When Zr2TiS3H3Br3 (Cm) is calculated with rVV10 (remark: without LO-TO splitting), the ω_max(Γ) is 1267 cm-1.

When V2Fe (Cmcm) is calculated with MACE-MPA-0 (machine-learned potential) (remark: without LO-TO splitting), the ω_max(Γ) is 253 cm-1.

When SrHgAsI (R-3m) is calculated with PET-OMat-S+D3(BJ) (machine-learned potential) (remark: without LO-TO splitting), the ω_max(Γ) is 165 cm-1.

When BaSi6N8O (Imm2) (at 3 GPa) is calculated with r2SCAN (remark: without LO-TO splitting), the ω_max(Γ) is 1172 cm-1.

When Mg2HgZn2S5 (I-4m2) (at 1.5 GPa) is calculated with PBEsol (remark: without LO-TO splitting), the ω_max(Γ) is 397 cm-1.

We ran MACE-MPA-0 (machine-learned potential) on ordered Zn0.5Cd0.5O (P4/mmm) (+1.2% uniaxial strain along [001]) (remark: without LO-TO splitting) and found that its ω_max(Γ) is 429 cm-1.

We ran PET-MAD-S 1.6 (machine-learned potential) on LiTlGeF6 (P312) (remark: without LO-TO splitting) and found that its ω_max(Γ) is 595 cm-1.

In experiments on MgSO4 (Pnma) at ambient pressure, the highest zone-centre phonon is 1256 cm⁻¹ (powder, Raman spectroscopy). We ran PET-OMAD-S (machine-learned potential) on α-MgSO4 (at 7.5 GPa) (remark: without LO-TO splitting) and found that its ω_max(Γ) is 1274 cm-1.

When Cd2Zn (C2/m) is calculated with r2SCAN (remark: without LO-TO splitting), the ω_max(Γ) is 163 cm-1.

We ran LDA on K2CdGeSe4 (I-4) (remark: without LO-TO splitting) and found that its ω_max(Γ) is 274 cm-1.

We ran rVV10 on Ge3ScGaTe6 (R3m) (remark: without LO-TO splitting) and found that its ω_max(Γ) is 223 cm-1.

When ordered Cd0.25Hg0.25Zn0.5Te (P-42m) is calculated with r2SCAN (remark: without LO-TO splitting), the ω_max(Γ) is 167 cm-1.

When ordered In0.25Ga0.5Al0.25Sb (C2/m) is calculated with r2SCAN (remark: without LO-TO splitting), the ω_max(Γ) is 214 cm-1.

In experiments on unstrained SnS2 (P-3m1), the highest zone-centre phonon is 339 cm⁻¹ (single crystal, room-temperature far-infrared reflectivity). When SnS2 (R-3m) (+1.6% biaxial strain in the (0001) plane) is calculated with r2SCAN+D3(BJ) (remark: without LO-TO splitting), the ω_max(Γ) is 351 cm-1.

We ran MACE-MPA-0 (machine-learned potential) on MoNi3 (P63/mmc) (remark: without LO-TO splitting) and found that its ω_max(Γ) is 212 cm-1.

We ran r2SCAN on SrAl2Te4 (P4/nbm) (-1% biaxial strain in the (110) plane) (remark: without LO-TO splitting) and found that its ω_max(Γ) is 371 cm-1.

As measured, unstrained Lu2C3N6 (R-3c) has a highest zone-centre phonon of 2080 cm⁻¹ (infrared). We ran PBEsol on Lu2C3N6 (R-3c) (+1.6% uniaxial strain along [1-100], other dimensions held) (remark: without LO-TO splitting) and found that its ω_max(Γ) is 2233 cm-1.

We ran SevenNet-0+D3(BJ) (machine-learned potential) on IrSnTe (P21/c) (remark: without LO-TO splitting) and found that its ω_max(Γ) is 203 cm-1.

When ordered In0.6Ga0.4P0.4As0.6 (C2) is calculated with r2SCAN (remark: without LO-TO splitting), the ω_max(Γ) is 344 cm-1.

We ran r2SCAN on Ag2CdGeSe2Te2 (C2) (remark: without LO-TO splitting) and found that its ω_max(Γ) is 253 cm-1.

We ran CHGNet 0.3.0 (machine-learned potential) on MnGaO3 (P63/mmc) (remark: without LO-TO splitting) and found that its ω_max(Γ) is 512 cm-1.

When Cd4Zn2SSe5 (P3m1) is calculated with PET-OMat-S (machine-learned potential) (remark: without LO-TO splitting), the ω_max(Γ) is 292 cm-1.

We ran r2SCAN+D3(BJ) on ThOHF (R-3m) (remark: without LO-TO splitting) and found that its ω_max(Γ) is 1431 cm-1.

When RbIn4I5 (I4/m) (+1.5% biaxial strain in the (001) plane) is calculated with HSE06 (remark: without LO-TO splitting), the ω_max(Γ) is 99 cm-1.

When Y8Si5C (I-4) is calculated with r2SCAN (remark: without LO-TO splitting), the ω_max(Γ) is 362 cm-1.

We ran PBEsol on Ni8AgAu (P2/m) (remark: without LO-TO splitting) and found that its ω_max(Γ) is 305 cm-1.

When ordered W0.25Mo0.75S2 (P-6m2) (+3.38% shear strain between [1-100] and [0001]) is calculated with PET-OMAD-S+D3(BJ) (machine-learned potential) (remark: without LO-TO splitting), the ω_max(Γ) is 470 cm-1.

When unstrained ZnAl2O4 (Fd-3m) is measured, the highest zone-centre phonon is 758 cm⁻¹ (single crystal, Raman). When ZnAl2O4 spinel (Fd-3m) (-3% biaxial strain in the (110) plane) is calculated with r2SCAN (remark: without LO-TO splitting), the ω_max(Γ) is 819 cm-1.

We ran HSE06 on CaZn3Se3Te (R3m) (remark: without LO-TO splitting) and found that its ω_max(Γ) is 259 cm-1.

When ordered Hg0.4Zn0.6Se0.8Te0.2 (R3m) (+1% biaxial strain in the (0001) plane, other dimensions held) is calculated with SevenNet-l3i5+D3(BJ) (machine-learned potential) (remark: without LO-TO splitting), the ω_max(Γ) is 209 cm-1.

When Cs2AuAs (Cmcm) (at 2 GPa) is calculated with PBEsol (remark: without LO-TO splitting), the ω_max(Γ) is 219 cm-1.

When Sr2CoCu (R3m) is calculated with r2SCAN (remark: doubtful: the cell isn't fully relaxed; without LO-TO splitting), the ω_max(Γ) is 141 cm-1.